| formula | symmetry | system | observed | theory | remark | result |
|---|---|---|---|---|---|---|
| As2 Na2 Ni1 | Cmcm | - | - | MACE-MPA-0 (machine-learned potential) | - | shear modulus (Hill average) 13.92 GPa; Young's modulus (Hill average) 36.00 GPa; Poisson's ratio (Hill average) 0.293; longitudinal speed of sound in a polycrystal 3.525 km/s; transverse speed of sound in a polycrystal 1.908 km/s; elastic Debye temperature 225.9 K |
| Se4 Ta1 W1 | C2/m | +2% uniaxial strain along [001] | unstrained W0.50Ta0.50Se2 (alloy, CdCl2 type, R-3m): density = 8.999 g/cm³ (powder, X-ray density) | PBE+D3(BJ) | - | lattice constant a 25.87 Å; lattice constant b 3.338 Å; lattice constant c 5.926 Å; density 9.074 g/cm³; mean distance to the nearest neighbour 2.557 Å; shortest distance from Ta to its first shell of neighbours 2.573 Å |
| rock-salt GaN | Fm-3m | - | GaN (F-43m): highest zone-centre phonon = 552 cm⁻¹ | LDA | without LO-TO splitting | highest zone-center phonon frequency 260 cm-1 |
| Mo1 N2 Ti1 | P-3m1 | - | - | GGA-PBE | - | volume 10 Å³/atom |
| Hf1 O4 Sn1 | P-3m1 | - | - | GGA-PBE | - | mean electron effective mass 0.46 m_e |
| Ba3Ti2SnO9 | Cmmm | - | - | rigid-ion Morse (force field) | without LO-TO splitting | highest zone-center phonon frequency 696 cm-1 |
| Ge3 Ir4 Sr2 V2 | Cmcm | - | - | GGA-PBE | - | formation energy -0.3 eV/atom |
| HfVW2Si4 | Pmm2 | on the lattice of HfTiW2Si4 | - | AM05 | - | calculated band gap 0.0 eV |
| ordered CuIn0.5Al0.5O2 | C2/m | +0.5% biaxial strain in the (010) plane | - | PBE+U+D3 | - | mean electron effective mass 0.44 m_e |
| C15 CaRh2 | - | - | - | PET-OMat-S (machine-learned potential) | - | lowest optical phonon at the zone centre (negative if imaginary) 72.64 cm⁻¹ |
| ordered AlP0.4As0.6 | R3m | +1% biaxial strain in the (0001) plane, other dimensions held | - | PBE+D3(BJ) | - | mean electron effective mass 0.35 m_e |
| Li6PAs | P-6m2 | +4.5% biaxial strain in the (10-10) plane, other dimensions held | - | GGA-PBE | - | mean electron effective mass 0.31 m_e |
| Br2 Mn1 | C2/m | - | Br2 Mn1 (P-3m1): formation enthalpy = -387.4 kJ/mol (single crystal, 298 K) | PET-OMat-S (machine-learned potential) | doubtful: it includes the strain energy of another functional's geometry | formation energy -0.9 eV/atom |
| Ti3Al5 | Pmmm | +2% uniaxial strain along [100], other dimensions held | - | GGA-PBEsol | - | density of states within about 0.2 eV of the Fermi level 0.605 states/eV per atom; energy relative to the unstrained cell 3.413 meV/atom; uniaxial stress, positive in tension 3.874 GPa |
| half-Heusler HfNiSi | - | - | - | GGA-PBE | - | bulk modulus 150 GPa |
| Nb3 Re1 S4 Se4 | P3m1 | - | - | GGA-PBE | - | density of states within about 0.4 eV of the Fermi level 0.692 states/eV per atom |
| Ag3 Au3 Sn2 | Pmm2 | at 2.5 GPa | - | GGA-PBEsol | - | lattice constant a 2.999 Å; lattice constant b 9.323 Å; lattice constant c 5.263 Å; density 13.00 g/cm³; mean distance to the nearest neighbour 2.859 Å; shortest distance from Sn to its first shell of neighbours 2.971 Å |
| Ta3AlC2 MAX phase | - | +2% biaxial strain in the (0001) plane | - | GGA-PBE | - | strain normal to the (0001) plane -1.529 % |
| Si3CO8 | Cmmm | - | - | GGA-PBE | - | mean electron effective mass 0.53 m_e |
| HgZn3S4 | P3m1 | -0.75% biaxial strain in the (0001) plane | - | LDA | - | hole mass (harmonic mean over directions) 0.372 m_e |
| Ba2ZrTiO6 | P4/mmm | - | - | GGA-PBEsol | - | lattice constant a 4.095 Å; lattice constant c 8.120 Å; density 6.217 g/cm³; mean distance to the nearest neighbour 2.168 Å; shortest distance from O to its first shell of neighbours 1.934 Å; longest distance from O to its first shell of neighbours 2.126 Å |
| Mo3RuNi2Si3 | P3m1 | -0.5% biaxial strain in the (0001) plane | - | GGA-PBE | - | density of states within about 0.2 eV of the Fermi level 0.323 states/eV per atom; energy relative to the unstrained cell 0.848 meV/atom; mean in-plane stress, positive in tension -1.600 GPa |
| Ba1 Fe2 Hf1 O6 | P4/mmm | - | - | GGA-PBE | - | density of states within about 0.2 eV of the Fermi level 0.588 states/eV per atom; spin polarisation near the Fermi level -64.70 %; shear modulus (Hill average) 60.03 GPa; Young's modulus (Hill average) 159.2 GPa; elastic constant C11 206.9 GPa; elastic constant C12 169.5 GPa |
| Pd3Ag3Sn2 | Pmm2 | - | - | GGA-PBEsol | - | volume 17 Å³/atom |
| GaAlN2 | P3m1 | -1.5% biaxial strain in the (11-20) plane | - | GGA-PBE | - | calculated band gap 2.8 eV |
| ordered GeTe0.5Se0.5 | Pmc21 | -2.4% uniaxial strain along [100] | - | rev-vdW-DF2 | - | lattice constant a 3.983 Å; lattice constant b 4.534 Å; lattice constant c 11.50 Å; density 5.627 g/cm³; mean distance to the nearest neighbour 2.629 Å; shortest distance from Te to its first shell of neighbours 2.770 Å |
| rhombohedral GaLaO3 | R-3c | - | - | r²SCAN | doubtful: it includes the strain energy of another functional's geometry | formation energy -3.0 eV/atom |
| C1 Ge3 Si6 Sn2 | Cm | -1.5% biaxial strain in the (001) plane | - | GGA-PBE | - | density of states within about 0.4 eV of the Fermi level 0.139 states/eV per atom; energy relative to the unstrained cell 4.332 meV/atom; mean in-plane stress, positive in tension -1.941 GPa |
| hcp Cd | P63/mmc | - | - | revPBE+D3(BJ) | doubtful | mean Fermi velocity 13.56 10⁵ m/s |
| Hf1 O7 Sr3 Ti1 | I4mm | +2% biaxial strain in the (110) plane, other dimensions held | - | r²SCAN | - | mean distance to the nearest neighbour 2.165 Å; shortest distance from Hf to its first shell of neighbours 2.029 Å; longest distance from Hf to its first shell of neighbours 2.126 Å |
| ordered Na0.5Li0.5MnTe2 | Pm | - | - | LAK | - | net magnetic moment 1.0 μB/atom |
| Ag1 Cu2 Ni1 | F-43m | - | - | GGA-PBE | - | density 9.243 g/cm³; mean distance to the nearest neighbour 2.578 Å; lattice constant a 5.953 Å; mean distance from the Ag site to its 8 nearest neighbours 2.578 Å |